Li3Pb in Fm-3m by PBEsol -> V/N 18.2 Å^3/atom [experiment: volume 18.69 Å³/atom (diffraction)]